Computed values

γ-GaSe, uniaxial strain ∥ [11-20]: +1.5%, transverse dimensions constant by HLE17 → hole effective mass (harmonic mean over directions) 0.467 m₀; vs expt.: GaSe (phase not stated): hole mass 0.5 m_e (density-of-states, approximate value, p-type, Hall constant)
K2Se5 (space group C2/m) by WC (remark: doubtful: the gap is so narrow that the bands may be inverted) → hole effective mass (harmonic mean over directions) 0.408 m₀
GaInS3 (space group Cmc21, No. 36), biaxially strained by -2.4% in the (010) plane by PBEsol+D3 (remark: doubtful) → hole effective mass (harmonic mean over directions) 0.814 m₀
BaNa2GeSSe3 (space group Cmc21) by r²SCAN → hole effective mass (harmonic mean over directions) 1.107 m₀, energy relative to the ordered Cm structure -2.610 meV per atom
ZnCsP (space group P-6m2, No. 187) by vdW-DF2 → hole effective mass (harmonic mean over directions) 0.195 m₀
HgCd2S2Te (space group Cm, No. 8) by r²SCAN → hole effective mass (harmonic mean over directions) 0.169 m₀, modulus of rigidity (Hill average) 15.36 GPa, E_VRH 41.96 GPa, VRH Poisson's ratio 0.365, longitudinal acoustic velocity (polycrystalline average) 3.485 km/s
cubic K2TeBr6 (space group Fm-3m, No. 225), uniaxial strain ε = -1% along [001] by HSE (remark: doubtful) → hole effective mass (harmonic mean over directions) 1.470 m₀
C6Br6 (space group P21/c, No. 14) by r²SCAN+D3(BJ) → hole effective mass (harmonic mean over directions) 1.368 m₀
Bi2WO6 (space group C2/m), -3% biaxial strain in the (100) plane by GGA-PBEsol → hole effective mass (harmonic mean over directions) 1.974 m₀, E_strain 22.04 meV per atom, average of the two in-plane principal stresses (tension taken as positive) -8.453 GPa
CuMgRbTe2 (space group I-4m2, No. 119), uniaxial strain ε = +2% along [110] by r²SCAN (remark: doubtful) → hole effective mass (harmonic mean over directions) 0.687 m₀
Na6AsPS8 (space group Pm), +1% uniaxial strain along [001] by GGA-PBEsol (remark: doubtful) → hole effective mass (harmonic mean over directions) 4.139 m₀
2H delafossite AlCuO2, uniaxial strain ε = +2.4% along [11-20] by r²SCAN+D3(BJ) (remark: doubtful) → hole effective mass (harmonic mean over directions) 7.733 m₀; vs expt.: unstrained AlCuO2 (delafossite 3R, R-3m): hole mass 0.6 m_e (single crystal, in the basal plane, 300 K, ARPES)